[MACE-MPA-0 (machine-learned potential)] Ba2ZnN2 (I4/mmm), -3% biaxial strain in the (100) plane, other dimensions held (remark: without LO-TO splitting): ω_max(Γ) = 694 cm-1
[DFT-PBEsol] Al₄Ni₁₅Ti (No. 123), -0.75% (110) biaxial strain: a-axis lattice constant = 3.528 angstrom, c-axis length = 17.43 angstrom, calculated density = 7.933 g cm⁻³, mean nearest-neighbour distance = 2.472 angstrom, shortest Al–X distance (X in the first shell) = 2.465 angstrom, longest Al–neighbour distance in the first coordination sphere = 2.511 angstrom
[DFT-PBEsol] lithium thiophosphate (Li₃PS₄) (No. 121), under uniaxial strain of +1% in the [110] direction: volume = 19 Å3/atom
[DFT-PBE] GeSi₇C₈ (No. 160), under uniaxial strain of -3% in the [0001] direction: calculated band gap Eg = 1.7 eV
[DFT-PBE] 1T-rhodium ditelluride: lowest zone-center optical phonon frequency (negative if imaginary) = 105.8 cm-1
[DFT-PBE] CuCsI₃ (No. 194), lattice fixed to that of CsMnI₃: DOS near EF (about ±0.2 eV) = 1.049 states/eV per atom, highest spin magnetic moment among all atomic sites = 0.222 Bohr magnetons
[DFT-r2SCAN] AlInO₃ (No. 155), under uniaxial strain of +0.75% in the [0001] direction (remark: doubtful): directionally averaged hole effective mass (harmonic mean) = 1.741 m₀
[PET-OMAD-S (machine-learned potential)] WTaCSi (No. 160) (remark: doubtful: it relaxed to a cell whose proportions differ from the given one's by over 8%): volume = 13 Å3/atom
[DFT-PBEsol] Al₄CuNiIr₂ (No. 65), under uniaxial strain of +2.4% in the [010] direction: a-axis lattice constant = 5.862 angstrom, b lattice parameter = 12.09 angstrom, c-axis length = 2.932 angstrom, calculated density = 9.828 g cm⁻³, mean nearest-neighbour distance = 2.539 angstrom, shortest Al–X distance (X in the first shell) = 2.514 angstrom
[PET-OMat-S (machine-learned potential)] NbTa₅N₆ (No. 8), under uniaxial strain of -1% in the [010] direction: energy relative to the unstrained structure = 2.104 meV atom⁻¹, uniaxial stress (+ tensile, − compressive) = -5.764 GPa
[GW (G₀W₀@PBE)] β-gallium selenide: calculated Eg (direct) = 1.979 eV; vs observed: smallest direct gap = 1.97 eV (powder, diffuse reflectance)
[EAM (force field)] Co₁₂TaTi₃ (No. 166): volume = 13 Å3/atom
[WC] In₃Pt₂Zn (No. 160): ΔEf = -0.4 eV per atom
[WC] SnGe (No. 186): modulus of rigidity (Hill average) = 31.48 GPa, isotropic Young's modulus in the Voigt–Reuss–Hill (VRH) scheme = 78.77 GPa, energy difference ΔE with respect to the P3̄m1 phase = -80.95 meV atom⁻¹, Poisson's ratio νH in the Hill approximation = 0.251, empirically estimated Vickers hardness = 4.754 GPa, longitudinal acoustic velocity (polycrystalline average) = 4.168 km s⁻¹
[PET-OMat-S (machine-learned potential)] Pd₁₀HfCa (No. 191): ΔEf = -0.3 eV per atom
[DFT-PBEsol] NiPdGe₂ (No. 11), -3% (010) biaxial strain: DOS near EF (about ±0.2 eV) = 0.329 states/eV per atom, energy relative to the unstrained structure = 12.50 meV atom⁻¹, half-trace of the in-plane stress tensor (compression negative) = -4.311 GPa
[DFT-PBE] TiZrBa₂O₆ (No. 123) (remark: doubtful): electron effective mass = 0.67 m₀
[PBE+D3(BJ)] BiSbSe₂Te (No. 10): directionally averaged hole effective mass (harmonic mean) = 0.122 m₀
[DFT (LDA)] Cd3SeTe2 (P3m1), P3m1 order with 33% unlike pairs: volume = 31 Å3/atom
[PET-OMAD-S (machine-learned potential)] GeSn₂ (No. 164), pressurized to 3 GPa: volume = 29 Å3/atom
[DFT-PBEsol] Cr2Tl (I4/mmm), +0.5% uniaxial strain along [001]: volume = 15 Å3/atom
[DFT-PBEsol] La2PdNiSi4 (Amm2): a-axis lattice constant = 6.490 angstrom, b lattice parameter = 3.953 angstrom, c-axis length = 11.55 angstrom, calculated density = 6.224 g cm⁻³, mean nearest-neighbour distance = 2.543 angstrom
[DFT-r2SCAN] Al₃YO₆ (No. 12), -1.2% (001) biaxial strain: energy relative to the unstrained structure = 3.975 meV atom⁻¹, half-trace of the in-plane stress tensor (compression negative) = -4.440 GPa
[DFT (LDA)] CoAg4Al7 (P2/m), at 4 GPa: DOS near EF (about ±0.4 eV) = 0.401 states/eV per atom
[DFT-PBEsol] Sn₂Au₃Ag₃ (No. 6): volume = 18 Å3/atom
[DFT-PBEsol] AlGa₂P₃ (No. 119), lattice fixed to that of Ga₂AlAs₃: electron effective mass = 0.09 m₀
[DFT-PBEsol] Pd₂Co₂GeSi₃ (No. 6): average nearest-neighbor distance at the 10-coordinate Pd site = 2.630 angstrom
[DFT-PBEsol] Al₂PSb (No. 160), -1.6% (0001) biaxial strain: energy relative to the unstrained structure = 5.584 meV atom⁻¹, half-trace of the in-plane stress tensor (compression negative) = -2.311 GPa
[r2SCAN+D4] In₃Sb₂As (No. 20) (remark: doubtful: it includes the strain energy of another functional's geometry): energy difference ΔE with respect to the I4̄m2 ordered configuration = -7.018 meV atom⁻¹
[EAM (force field)] TaW3Ag (Cm), -2% uniaxial strain along [001]: energy relative to the unstrained structure = 6.927 meV atom⁻¹, uniaxial stress (+ tensile, − compressive) = -6.717 GPa
[GLLB-SC] Mg2Cl3Br (P3m1): electron effective mass = 0.39 m₀
[DFT (LDA)] Co₉PtFe₂ (No. 123): calculated density = 11.02 g cm⁻³, mean nearest-neighbour distance = 2.425 angstrom, a-axis lattice constant = 3.483 angstrom, c-axis length = 10.40 angstrom, average nearest-neighbor distance at the 12-coordinate Co site = 2.459 angstrom